Crystal	Space group	System	measured	Theory	Remark	Result
SrMgSi	P42/mmc	-	-	DFT-LDA	-	density of states within about 0.2 eV of the Fermi energy 0.252 states/eV per atom
HfZr2Ti3Nb3Ga3	Cmm2	-	-	HSE06 hybrid DFT	-	ΔE$_f$ -0.3 eV atom⁻¹
BaCaS2	R-3m	+0.8% biaxial strain in the (0001) plane	-	DFT (PBEsol)	without LO-TO splitting	highest phonon wavenumber at q = 0 (without LO–TO splitting) 241 1/cm
HfRhPtGa	I-4m2	-	-	r2SCAN meta-GGA	-	atomic volume 16 Å^3/atom
cesium sodium tantalum sulfide (CsNa$_2$TaS$_4$)	I$\bar{4}$2m	-	-	HSE06+BSE	-	binding energy E$_b$ of the lowest-energy direct exciton 1.304 eV; spectral position of the lowest-energy bright exciton 2.594 eV
lead cadmium sulfide (PbCd$_3$S$_4$)	Cm	-	-	HSE06 hybrid DFT	without LO-TO splitting	highest phonon wavenumber at q = 0 (without LO–TO splitting) 308 1/cm
Au4Cr	I4/m	-	ordered moment 3.2 μB (Au4X structure, for Cr, literature magnetic measurement)	DFT (PBEsol)	not the ground state	density of states within about 0.2 eV of the Fermi energy 0.544 states/eV per atom; electron spin polarization in an energy window around E$_F$ 37.74 %; maximum spin magnetic moment on a single atom 3.498 Bohr magnetons
VNi5	C2/m	+1.5% uniaxial strain along [001], other dimensions held	-	PET-OMat-S (machine-learned potential)	without LO-TO splitting	highest phonon wavenumber at q = 0 (without LO–TO splitting) 267 1/cm
B2 PdMn	Pm$\bar{3}$m	biaxially strained by +1% in the (110) plane	-	r2SCAN meta-GGA	not the ground state; without LO-TO splitting	highest phonon wavenumber at q = 0 (without LO–TO splitting) 209 1/cm
intermetallic YPd	Cmcm	-	-	MS-B86bl	-	density of states within about 0.2 eV of the Fermi energy 0.666 states/eV per atom
tungsten ruthenium vanadium carbide (WRu$_2$VC$_4$)	Pmm2	-	-	DFT (PBEsol)	-	lowest q = 0 optical phonon frequency ν$_{opt}$ (minus sign if imaginary) 168.9 1/cm; electron-phonon coupling constant λ 0.175; electronic mean free path at T = 300 K 17.00 nm
intermetallic PtCu$_2$Al	P4/mmm	-	-	r2SCAN meta-GGA	-	atomic volume 13 Å^3/atom
Cd2Zn2Se3Te	Pm	-	-	Stillinger-Weber (force field)	-	lowest q = 0 optical phonon frequency ν$_{opt}$ (minus sign if imaginary) 70.62 1/cm
rubidium silver gold sulfide (RbAg$_2$AuS$_2$)	C2/m	biaxially strained by -1.6% in the (010) plane	-	optB88-vdW	doubtful: it relaxed to a cell whose proportions differ from the given one's by over 8%	atomic volume 27 Å^3/atom
In3Ga5Se5S3	P3m1	at 2 GPa	-	DFT-LDA	-	calculated bandgap energy 0.6 eV
SnSiGe2	Pmm2	at 4.5 GPa	-	WC	-	calculated bandgap energy 0.0 eV